According to PBEsol + spin-orbit coupling, kotulskite (palladium monotelluride) has an electron-phonon coupling strength of 0.71, a percentage of the electron-phonon coupling constant λ from the three lowest branches of 48 %, a superconducting T$_{c}$ of 2.9 K, a T$_{c}$ (anisotropic) of 2.9 K, a critical temperature T$_{c}$ estimated with McMillan's equation of 3.1 K and a superconducting transition temperature from the Allen–Dynes formula of 3.2 K. As measured, it has an electron–phonon coupling constant of 0.7 (polycrystal, by McMillan's formula, McMillan formula from Tc and a Debye temperature of 200 K) and a superconducting temperature of 3.85 K (NiAs type, depends on preparation and exact stoichiometry).

According to DFT-r2SCAN, Sc5GeS5 (C2/m) has an electron-phonon coupling strength of 0.18, a percentage of the electron-phonon coupling constant λ from the three lowest branches of 7 %, a superconducting T$_{c}$ of 0.00 K, a T$_{c}$ (anisotropic) of 0.00 K, a γ (with electron-phonon mass enhancement) of 6.5 mJ/(K² mol of formula units) and a Fermi-level density of states g(E$_{F}$) summed over spin of 0.21 per eV per atom.

At the DFT-r2SCAN level, DyZn$_{12}$ (I4/mmm) shows an electron-phonon coupling strength of 0.28, a percentage of the electron-phonon coupling constant λ from the three lowest branches of 20 %, a superconducting T$_{c}$ without 4f moments of 0.00 K, a superconducting critical temperature T$_{c}$ in anisotropic theory with 4f magnetism ignored of 0.00 K, a γ (with electron-phonon mass enhancement) of 6.7 mJ/(K² mol of formula units) and a Fermi-level density of states g(E$_{F}$) summed over spin of 0.17 per eV per atom.

According to PBEsol + spin-orbit coupling, La2Rh2Au (Cmmm) has an electron-phonon coupling strength of 0.77, a percentage of the electron-phonon coupling constant λ from the three lowest branches of 28 %, a superconducting T$_{c}$ of 3.2 K, a T$_{c}$ (anisotropic) of 4.0 K, a critical temperature T$_{c}$ estimated with McMillan's equation of 3.4 K and a superconducting transition temperature from the Allen–Dynes formula of 3.6 K.

At the DFT-r2SCAN level, Sc$_{5}$Si$_{3}$ (P6$_{3}$/mcm) shows an electron-phonon coupling strength of 0.28, a percentage of the electron-phonon coupling constant λ from the three lowest branches of 22 %, a superconducting T$_{c}$ of 0.00 K, a T$_{c}$ (anisotropic) of 0.00 K, a γ (with electron-phonon mass enhancement) of 15 mJ/(K² mol of formula units) and a Fermi-level density of states g(E$_{F}$) summed over spin of 0.62 per eV per atom.

At the DFT-r2SCAN level, Zr$_{3}$Rh (Cmcm) shows an electron-phonon coupling strength of 0.86, a percentage of the electron-phonon coupling constant λ from the three lowest branches of 26 %, a superconducting T$_{c}$ of 6.2 K, a T$_{c}$ (anisotropic) of 6.7 K, a critical temperature T$_{c}$ estimated with McMillan's equation of 6.5 K and a superconducting transition temperature from the Allen–Dynes formula of 6.8 K. When Zr3Rh (amorphous) is measured, the superconducting temperature is 4.4 K (liquid quenched). When Zr75Rh25 (amorphous) is measured, the electron–phonon coupling constant is 0.71 (by McMillan's formula, derived from measured Tc and Debye temperature).

At the DFT-r2SCAN level, Ni$_{2}$SbTe$_{2}$ (P6$_{3}$/mmc) shows an electron-phonon coupling strength of 0.32, a percentage of the electron-phonon coupling constant λ from the three lowest branches of 23 %, a superconducting T$_{c}$ of 0.00 K, a T$_{c}$ (anisotropic) of 0.00 K, a γ (with electron-phonon mass enhancement) of 6.8 mJ/(K² mol of formula units) and a Fermi-level density of states g(E$_{F}$) summed over spin of 0.44 per eV per atom.

According to DFT-r2SCAN, MoNiP (P-62m) has an electron-phonon coupling strength of 0.78, a percentage of the electron-phonon coupling constant λ from the three lowest branches of 20 %, a superconducting T$_{c}$ of 9.1 K, a T$_{c}$ (anisotropic) of 8.9 K, a critical temperature T$_{c}$ estimated with McMillan's equation of 9.7 K and a superconducting transition temperature from the Allen–Dynes formula of 10 K. As measured, it has a superconducting temperature of 15.5 K (Fe2P type, resistivity).

According to DFT-r2SCAN, LaNiAg (Cmcm) has an electron-phonon coupling strength of 0.52, a percentage of the electron-phonon coupling constant λ from the three lowest branches of 24 %, a superconducting T$_{c}$ of 0.89 K, a T$_{c}$ (anisotropic) of 0.94 K, a critical temperature T$_{c}$ estimated with McMillan's equation of 1.0 K and a superconducting transition temperature from the Allen–Dynes formula of 1.0 K.

According to DFT-r2SCAN, Sc$_{2}$CoAl$_{4}$Ge$_{2}$ (I4/mmm) has an electron-phonon coupling strength of 0.18, a percentage of the electron-phonon coupling constant λ from the three lowest branches of 17 %, a superconducting T$_{c}$ of 0.00 K, a T$_{c}$ (anisotropic) of 0.00 K, a γ (with electron-phonon mass enhancement) of 5.5 mJ/(K² mol of formula units) and a Fermi-level density of states g(E$_{F}$) summed over spin of 0.22 per eV per atom.

At the DFT-r2SCAN level, SrCu2Si2 (I4/mmm) shows an electron-phonon coupling strength of 0.30, a percentage of the electron-phonon coupling constant λ from the three lowest branches of 32 %, a superconducting T$_{c}$ of 0.00 K, a T$_{c}$ (anisotropic) of 0.00 K, a γ (with electron-phonon mass enhancement) of 4.7 mJ/(K² mol of formula units) and a Fermi-level density of states g(E$_{F}$) summed over spin of 0.31 per eV per atom.

According to PBEsol + spin-orbit coupling, WAl$_{5}$ (P6$_{3}$22) has an electron-phonon coupling strength of 0.16, a percentage of the electron-phonon coupling constant λ from the three lowest branches of 17 %, a superconducting T$_{c}$ of 0.00 K, a T$_{c}$ (anisotropic) of 0.00 K, a γ (with electron-phonon mass enhancement) of 2.7 mJ/(K² mol of formula units) and a Fermi-level density of states g(E$_{F}$) summed over spin of 0.16 per eV per atom.

According to DFT-r2SCAN, V3CP (Cmcm) has an electron-phonon coupling strength of 0.67, a percentage of the electron-phonon coupling constant λ from the three lowest branches of 19 %, a superconducting T$_{c}$ of 7.0 K, a T$_{c}$ (anisotropic) of 8.3 K, a critical temperature T$_{c}$ estimated with McMillan's equation of 7.7 K and a superconducting transition temperature from the Allen–Dynes formula of 7.9 K.

At the DFT-r2SCAN level, ErGa$_{3}$ (Pm-3m) shows an electron-phonon coupling strength of 0.68, a percentage of the electron-phonon coupling constant λ from the three lowest branches of 35 %, a superconducting T$_{c}$ without 4f moments of 3.2 K, a superconducting critical temperature T$_{c}$ in anisotropic theory with 4f magnetism ignored of 3.3 K, a McMillan T$_{c}$ neglecting 4f magnetic moments of 3.4 K and an Allen–Dynes T$_{c}$ neglecting 4f magnetic moments of 3.5 K.

According to DFT-r2SCAN, YPtP (P-6m2) has an electron-phonon coupling strength of 0.41, a percentage of the electron-phonon coupling constant λ from the three lowest branches of 42 %, a superconducting T$_{c}$ of 0.30 K, a T$_{c}$ (anisotropic) of 0.46 K, a critical temperature T$_{c}$ estimated with McMillan's equation of 0.36 K and a superconducting transition temperature from the Allen–Dynes formula of 0.37 K.

At the DFT-r2SCAN level, CsCl-type MgAu shows an electron-phonon coupling strength of 0.39, a percentage of the electron-phonon coupling constant λ from the three lowest branches of 84 %, a superconducting T$_{c}$ of 0.13 K, a T$_{c}$ (anisotropic) of 0.21 K, a critical temperature T$_{c}$ estimated with McMillan's equation of 0.14 K and a superconducting transition temperature from the Allen–Dynes formula of 0.15 K.

At the DFT-r2SCAN level, MoCo$_{2}$B$_{4}$ (Immm) shows an electron-phonon coupling strength of 0.18, a percentage of the electron-phonon coupling constant λ from the three lowest branches of 27 %, a superconducting T$_{c}$ of 0.00 K, a T$_{c}$ (anisotropic) of 0.00 K, a γ (with electron-phonon mass enhancement) of 4.9 mJ/(K² mol of formula units) and a Fermi-level density of states g(E$_{F}$) summed over spin of 0.25 per eV per atom.

According to DFT-r2SCAN, Nb5Ge3B (P63/mcm) has an electron-phonon coupling strength of 0.54, a percentage of the electron-phonon coupling constant λ from the three lowest branches of 7 %, a superconducting T$_{c}$ of 2.4 K, a T$_{c}$ (anisotropic) of 2.5 K, a critical temperature T$_{c}$ estimated with McMillan's equation of 2.7 K and a superconducting transition temperature from the Allen–Dynes formula of 2.7 K.

According to DFT-r2SCAN, LaPdHg (P-62m) has an electron-phonon coupling strength of 0.53, a percentage of the electron-phonon coupling constant λ from the three lowest branches of 18 %, a superconducting T$_{c}$ of 0.88 K, a T$_{c}$ (anisotropic) of 0.91 K, a critical temperature T$_{c}$ estimated with McMillan's equation of 0.99 K and a superconducting transition temperature from the Allen–Dynes formula of 1.0 K.

At the DFT-r2SCAN level, CaZnSn (P6$_{3}$mc) shows an electron-phonon coupling strength of 0.09, a percentage of the electron-phonon coupling constant λ from the three lowest branches of 27 %, a superconducting T$_{c}$ of 0.00 K, a T$_{c}$ (anisotropic) of 0.00 K, a γ (with electron-phonon mass enhancement) of 0.65 mJ/(K² mol of formula units) and a Fermi-level density of states g(E$_{F}$) summed over spin of 0.08 per eV per atom.

According to DFT-r2SCAN, C54 TiGe2 (Fddd) has an electron-phonon coupling strength of 0.30, a percentage of the electron-phonon coupling constant λ from the three lowest branches of 21 %, a superconducting T$_{c}$ of 0.00 K, a T$_{c}$ (anisotropic) of 0.00 K, a γ (with electron-phonon mass enhancement) of 3.0 mJ/(K² mol of formula units) and a Fermi-level density of states g(E$_{F}$) summed over spin of 0.32 per eV per atom.

At the PBEsol + spin-orbit coupling level, L12 LaTl$_{3}$ shows an electron-phonon coupling strength of 0.67, a percentage of the electron-phonon coupling constant λ from the three lowest branches of 29 %, a superconducting T$_{c}$ of 1.9 K, a T$_{c}$ (anisotropic) of 1.9 K, a critical temperature T$_{c}$ estimated with McMillan's equation of 2.0 K and a superconducting transition temperature from the Allen–Dynes formula of 2.1 K. When it is measured, the superconducting temperature is 1.63 K (AuCu3 type).

According to PBEsol + spin-orbit coupling, D022 HfAl3 (I4/mmm) has an electron-phonon coupling strength of 0.20, a percentage of the electron-phonon coupling constant λ from the three lowest branches of 34 %, a superconducting T$_{c}$ of 0.00 K, a T$_{c}$ (anisotropic) of 0.00 K, a γ (with electron-phonon mass enhancement) of 3.5 mJ/(K² mol of formula units) and a Fermi-level density of states g(E$_{F}$) summed over spin of 0.31 per eV per atom.

According to DFT-r2SCAN, CuInSn (F-43m) has an electron-phonon coupling strength of 0.41, a percentage of the electron-phonon coupling constant λ from the three lowest branches of 43 %, a superconducting T$_{c}$ of 0.24 K, a T$_{c}$ (anisotropic) of 0.28 K, a critical temperature T$_{c}$ estimated with McMillan's equation of 0.28 K and a superconducting transition temperature from the Allen–Dynes formula of 0.29 K.

At the DFT-r2SCAN level, TiNiP (Pnma) shows an electron-phonon coupling strength of 0.39, a percentage of the electron-phonon coupling constant λ from the three lowest branches of 15 %, a superconducting T$_{c}$ of 0.34 K, a T$_{c}$ (anisotropic) of 0.40 K, a critical temperature T$_{c}$ estimated with McMillan's equation of 0.38 K and a superconducting transition temperature from the Allen–Dynes formula of 0.38 K.

According to DFT-r2SCAN, PrPtSn (Pnma) has an electron-phonon coupling strength of 0.50, a percentage of the electron-phonon coupling constant λ from the three lowest branches of 16 %, a superconducting T$_{c}$ without 4f moments of 0.70 K, a superconducting critical temperature T$_{c}$ in anisotropic theory with 4f magnetism ignored of 0.74 K, a McMillan T$_{c}$ neglecting 4f magnetic moments of 0.78 K and an Allen–Dynes T$_{c}$ neglecting 4f magnetic moments of 0.80 K.

At the DFT-r2SCAN level, Ti2NbSi2 (P4/mbm) shows an electron-phonon coupling strength of 0.24, a percentage of the electron-phonon coupling constant λ from the three lowest branches of 14 %, a superconducting T$_{c}$ of 0.00 K, a T$_{c}$ (anisotropic) of 0.00 K, a γ (with electron-phonon mass enhancement) of 6.7 mJ/(K² mol of formula units) and a Fermi-level density of states g(E$_{F}$) summed over spin of 0.46 per eV per atom.

According to DFT-r2SCAN, BaSrGa$_{2}$Ge$_{2}$ (P6$_{3}$/mmc) has an electron-phonon coupling strength of 1.11, a percentage of the electron-phonon coupling constant λ from the three lowest branches of 56 %, a superconducting T$_{c}$ of 6.5 K, a T$_{c}$ (anisotropic) of 6.6 K, a critical temperature T$_{c}$ estimated with McMillan's equation of 6.5 K and a superconducting transition temperature from the Allen–Dynes formula of 7.0 K.

At the PBEsol + spin-orbit coupling level, Sb$_{2}$AsTe (R-3m) shows an electron-phonon coupling strength of 1.09, a percentage of the electron-phonon coupling constant λ from the three lowest branches of 33 %, a superconducting T$_{c}$ of 6.6 K, a T$_{c}$ (anisotropic) of 6.9 K, a critical temperature T$_{c}$ estimated with McMillan's equation of 6.3 K and a superconducting transition temperature from the Allen–Dynes formula of 6.8 K.

According to PBEsol + spin-orbit coupling, HfTi2O (Cmmm) has an electron-phonon coupling strength of 0.24, a percentage of the electron-phonon coupling constant λ from the three lowest branches of 30 %, a superconducting T$_{c}$ of 0.00 K, a T$_{c}$ (anisotropic) of 0.00 K, a γ (with electron-phonon mass enhancement) of 5.5 mJ/(K² mol of formula units) and a Fermi-level density of states g(E$_{F}$) summed over spin of 0.47 per eV per atom.

At the DFT-PBEsol level, Ca$_{3}$Ni$_{3}$Si$_{2}$ (Pnma) shows an electron-phonon coupling strength of 0.27, a percentage of the electron-phonon coupling constant λ from the three lowest branches of 5 %, a superconducting T$_{c}$ of 0.00 K, a T$_{c}$ (anisotropic) of 0.00 K, a γ (with electron-phonon mass enhancement) of 15 mJ/(K² mol of formula units) and a Fermi-level density of states g(E$_{F}$) summed over spin of 0.63 per eV per atom.

At the DFT-PBEsol level, MnNi$_{3}$ (I4/mmm) shows an electron-phonon coupling strength in the minority spin channel of 0.19 and a transport e-ph coupling strength of minority-spin electrons of 0.23.